crystal, space group, case, theory, remark, result, experiment
Ba2CuZn, P63/mmc, -, vdW-DF3-opt2, -, enthalpy of formation -0.2 eV per atom, -
LuMoO4, P-1, temperature: 300, DFT (r2SCAN), -, "r2SCAN Boltzmann-transport lattice thermal conductivity κ_l along the best-conducting direction at room temperature 9.80 W/(m·K); Tr(κ_L)/3 of the isotopically pure material at room temperature (BTE, r2SCAN functional) 7.79 W/(m·K); four-phonon contribution to the total scattering rate of heat-carrying phonons at room temperature (BTE, r2SCAN) 3.8 %; mean free path above which phonons carry half of the heat at room temperature (Boltzmann transport, r²SCAN) 42.6 nm; a-axis lattice thermal conductivity at room temperature (r2SCAN, phonon BTE) 8.38 W/(m·K); lattice thermal cond. κ_latt ∥ b (T = 300 K, r2SCAN, Boltzmann eq.) 7.93 W/(m·K)", -
Hf2Ta2C3, R-3m, -, DFT (r2SCAN), -, shear elastic modulus 183 GPa; E-modulus 443 GPa, -
δ′-Ti2N, I41/amd, -, DFT (r2SCAN), -, "r2SCAN electron-phonon resistivity at room temperature in the lowest-resistivity direction, including any SOC correction 35.32 μΩ cm", -
ZnSc2O4, Fd-3m, -, DFT (r2SCAN), -, shear elastic modulus 80 GPa; E-modulus 207 GPa, -
Y2GeAs, Cmcm, -, DFT (r2SCAN), -, magnetic moment per atom 0.0 μB/atom, -
rhombohedral Ni3C, -, "element: C, hole: whole", "r²SCAN, with a whole hole", -, first inflection point of the C K-edge with a full core hole 283.7 eV; energy of the first absorption maximum at the carbon K edge in the full-core-hole (FCH) approximation 285.1 eV; absorption cross-section at the first C K-edge peak with a full core hole 3.646 Mb; photon energy of the most intense C 1s NEXAFS resonance with a full core hole 285.1 eV, -
LaVN3, P1, "temperature: 300, grain: 20, mass of: V, mass: 180.9", "Boltzmann equation in r²SCAN, with V's mass set to 180.9", -, "relative coherence contribution to the lattice thermal conductivity at room temperature (BTE, r2SCAN, one element's mass changed) 2.30 %; four-phonon contribution to the total scattering rate of heat-carrying phonons at room temperature with one element's mass modified (BTE, r2SCAN) 5.5 %; phonon mean free path at 50% cumulative lattice thermal conductivity at room temperature (BTE, r2SCAN, one element's mass changed) 37.5 nm; κ_L along a at room temperature (BTE, r2SCAN, one element's mass modified) 9.31 W/(m·K); b-axis lattice thermal conductivity at room temperature (BTE, r2SCAN) with the atomic mass of one element changed 6.60 W/(m·K); lattice thermal conductivity along the c axis at room temperature (BTE, r2SCAN, one element's mass modified) 6.31 W/(m·K)", -
CaTi2SnO6, Amm2, -, hybrid DFT (HSE06), -, computed E_g^dir 2.87 eV, -
Nb2Ge, I4/mcm, -, DFT (r2SCAN), -, crystallographic density D_x 8.40 g/cc; decomposition energy ΔE_d (compound minus competing phases) 85 meV per atom; cohesive energy (E_coh) 6.01 eV per atom; density of states at the Fermi level 0.62 per eV per atom, -
Mg3InN, Pm-3m, -, DFT (r2SCAN), -, enthalpy of formation -0.4 eV per atom, -
tetragonal Mg2TiO4, -, -, r²SCANh, without LO-TO splitting, maximum zone-center phonon frequency (no LO-TO splitting) 742 1/cm, "Mg2TiO4 (alloy, Fd-3m): highest zone-centre phonon 728 cm⁻¹ (Raman spectroscopy)"
CuInP2Se6, R-3, -, r²SCAN+rVV10, -, crystallographic density D_x 4.92 g/cc; decomposition energy ΔE_d (compound minus competing phases) 0 meV per atom; cohesive energy (E_coh) 3.31 eV per atom, -
Sr5Rh6O18, Im-3, -, DFT (r2SCAN), -, compression modulus 112 GPa, -
Rb2Te3O7, P-1, -, DFT (r2SCAN), -, shear elastic modulus 11 GPa; E-modulus 27 GPa, -
ordered SiTe0.875Se0.125, R3m, -, r²SCAN+rVV10, -, computed VBM–CBM gap 0.0 eV, -
W(N3)6, P-3, -, HSE06+D3, -, enthalpy of formation 0.7 eV per atom, -
Co2AlSi, Fm-3m, -, DFT (r2SCAN), -, magnetic moment per atom 0.3 μB/atom, -
BaZn(CO3)F2, P63/m, -, hybrid DFT (HSE06), -, computed VBM–CBM gap 7.2 eV, -
stibnite Sb2S3, -, -, r²SCAN+rVV10, -, enthalpy of formation -0.3 eV per atom, "formation enthalpy -36 kcal/mol, or -0.312 eV/atom (298 K)"
Cu5Si, P-62m, (11-20) surface, DFT (r2SCAN), -, γ_surf 1.3 J/m2, -
Nb3C, Pmmn, -, DFT (r2SCAN), -, ratio of the second-largest to the largest principal plasma energy 0.89; solar absorptance of a flat surface 42 %; visible light transmittance of a film 10 nm thick 17 %; −Re(ε)/Im(ε) at a wavelength of 633 nm 0.00; reflectivity at 633 nm 56 %; reflectance difference between polarizations at 633 nm 8 points, -
LiMg3Hg, Cmcm, -, DFT (r2SCAN), -, width of the photon-energy interval showing hyperbolic behaviour 0.00 eV; CIELAB chroma 2; lightness L* 88.4; a* -1; b* -2; minimum plasma frequency over polarization directions 5.38 eV, -
CsDyCdTe3, Cmcm, -, r²SCAN+rVV10, -, mean atomic volume 37 Å3/atom, -
Gd3CuO6, P-1, temperature: 300, Boltzmann equation in r²SCAN+U, without scattering by spins, "isotropically averaged lattice contribution to the thermal conductivity at room temperature (DFT+U, r2SCAN functional) 3.38 W/(m·K); κ_lat along the lowest-conductivity axis (T = 300 K, BTE, r²SCAN+U) 2.87 W/(m·K); κ_L,max/κ_L,min at room temperature from the r²SCAN+U phonon BTE 1.30", -
Y5AlTe4, I4/m, -, "r²SCAN, from the Fermi surface", -, average plasma frequency ω_p 3.43 eV, -
DyZn5(10-11) surface, P6/mmm, -, DFT (r2SCAN), -, γ_surf 1.4 J/m2, -
ReAlGe, P4/nmm, -, DFT (r2SCAN), -, enthalpy of formation -0.2 eV per atom, -
Sr2GeO4, I4/mmm, -, hybrid DFT (HSE06), -, computed VBM–CBM gap 4.6 eV, -
BaSn3O4, P-62c, -, hybrid DFT (HSE06), -, mean atomic volume 20 Å3/atom, -
Ca3Al2N4(100) surface, C2/c, -, DFT (r2SCAN), -, γ_surf 1.1 J/m2, -
YSc2Te, Cmcm, -, r²SCAN+rVV10, the magnetic order is undecided, largest atomic magnetic moment 0.20 μB; magnetization 0.11 T; absolute DOS spin polarization at E_F 6 %; energy change from FM to the most stable non-FM ordering 4 meV per magnetic atom, -